When hexagonal Li2MgPb in P6_3/mmc is calculated with PET-MAD-S 1.6 (machine-learned potential), the bulk modulus B is 29 GPa.
We ran PET-OMAD-S (machine-learned potential) on Sc5AlN6 in Cm and found that its bulk modulus B is 166 GPa.
When rhombohedral BiSb3Zr4O14 in R-3m is calculated with MACE-MPA-0+D3(BJ) (machine-learned potential), the bulk modulus B is 168 GPa.
When cubic Mn in Im-3m is calculated with DFT-PBE (remark: not the ground state), the bulk modulus B is 238 GPa. In the lab, Mn (I-43m) shows a bulk modulus of 131 GPa (powder, X-ray diffraction in a diamond anvil cell to 42 GPa).
When face-centered cubic Sr is calculated with DFT-r2SCAN (remark: doubtful: differences from other cells or methods may come from unequal k-meshes, smearings or other settings), the bulk modulus B is 12 GPa. Experimentally, it has a bulk modulus of 11.6 GPa (fcc).
When orthorhombic MgHgSeTe in Pmm2 is calculated with PBEsol+D3, the bulk modulus B is 47 GPa.
We ran MACE-MPA-0+D3(BJ) (machine-learned potential) on triclinic In8GeSiO16 in P-1 and found that its bulk modulus B is 73 GPa.
We ran PBE+D3(BJ) on hexagonal InAs in P6_3mc (on the lattice of InSb) and found that its bulk modulus B is 16 GPa. Experiment gives unstrained InAs (zincblende, F-43m) a bulk modulus of 60 GPa.
We ran PET-OMat-S (machine-learned potential) on cubic Sr2FeSeO6 in Fm-3m and found that its bulk modulus B is 126 GPa.
We ran DFT-PBEsol on ScInN2 in P4/mmm and found that its bulk modulus B is 194 GPa.
When cubic ScPtSb in F-43m (on the lattice of ScNiSb) is calculated with MACE-MPA-0 (machine-learned potential), the bulk modulus B is 231 GPa.
When trigonal BaMg2Bi2 in P-3m1 (on the lattice of BaMg2Sb2) is calculated with DFT-PBE, the bulk modulus B is 41 GPa.
When Mo is calculated with LAK, the bulk modulus B is 245 GPa. As measured, it has a bulk modulus of 261 GPa (bcc).
We ran PET-OMAD-S (machine-learned potential) on orthorhombic VW3Si4 in Pmm2 and found that its bulk modulus B is 204 GPa.
When CsCl-type CoGa is calculated with DFT-PBEsol, the bulk modulus B is 202 GPa.
When orthorhombic BaPbHf2O6 in Pmm2 is calculated with MACE-MPA-0 (machine-learned potential), the bulk modulus B is 153 GPa.
When rhombohedral BiSbSe3 in R3m is calculated with SevenNet-l3i5+D3(BJ) (machine-learned potential), the bulk modulus B is 39 GPa.
When trigonal ZrTaNb2N4 in P3m1 is calculated with SevenNet-l3i5 (machine-learned potential), the bulk modulus B is 315 GPa.
We ran MACE-MPA-0 (machine-learned potential) on Ta2RuCN2 in Cm and found that its bulk modulus B is 196 GPa.
We ran LAK on cubic SrSnO3 and found that its bulk modulus B is 168 GPa.
When orthorhombic PdAu7 in Cmmm is calculated with EAM (force field), the bulk modulus B is 171 GPa.
When hexagonal Ti6ZnSn in P-6m2 is calculated with DFT-PBEsol, the bulk modulus B is 123 GPa.
We ran MACE-MPA-0 (machine-learned potential) on tetragonal KCuO in P4/mmm and found that its bulk modulus B is 32 GPa.
We ran PET-OMAD-S (machine-learned potential) on In4AlP5 in Cm and found that its bulk modulus B is 68 GPa.